## Ni3Al (space group Fm-3m)
DFT (PBE) results
ρ: 7.397 g/cm³
mean nearest-neighbor separation: 2.455 Å
a-axis lattice constant: 5.671 Å
⟨dNN⟩ (Al site, 8-fold coordination): 2.455 Å
expt.: Ni3Al (Pm-3m): density = 7.5 g/cm³

## Rb3MnNiO4 (space group Cmcm)
PBE+U results
enthalpy of formation: -1.54 eV per atom

## HfTiRu2O8 (space group P2/m), -1.2% strain applied along the [100] axis
DFT (PBE) results
elastic strain energy: 0.570 meV/atom
axial stress under uniaxial loading (tensile positive): -1.302 GPa

## HgSiN2 (space group P3m1), pressurized to 5 GPa
DFT (PBE) results
remark: doubtful
density of states N(E) averaged over approximately EF ± 0.2 eV: 0.081 states/eV per atom

## ZrMoN2 (space group R-3m), biaxially strained by +1.5% in the (0001) plane, cell otherwise fixed
WC results
density of states N(E) averaged over approximately EF ± 0.2 eV: 0.571 states/eV per atom

## FeVS2Se2 (space group P-6m2)
PBE+D3(BJ) results
calculated band gap Eg: 0.00 eV

## ordered Mg0.5Zn0.5Br2, nanosheet
r2SCAN meta-GGA results
E_vac − E_CBM: 3.40 eV

## ordered SrTe0.75Se0.25 (space group Pm-3m)
DFT (PBEsol) results
ρ: 4.856 g/cm³
mean nearest-neighbor separation: 3.262 Å
a-axis lattice constant: 6.525 Å
⟨dNN⟩ (Sr site, 6-fold coordination): 3.262 Å

## AlCoPtNi (space group Pmmm), +1% strain applied along the [001] axis
EAM (force field) results
elastic strain energy: 0.235 meV/atom
axial stress under uniaxial loading (tensile positive): 0.595 GPa

## ordered GaAs0.8Sb0.2 (space group R3m), -1% (10-10) biaxial strain
GFN1-xTB (tight binding) results
V/N: 24.8 Å^3/atom

## KAsGeO (space group R3m)
DFT (PBEsol) results
calculated band gap Eg: 0.54 eV

## MnO (space group R-3m), -1% (0001) biaxial strain
rigid-ion Morse (force field) results
V/N: 10.8 Å^3/atom
expt.: unstrained MnO (Fm-3m): volume = 10.98 Å³/atom (diffraction)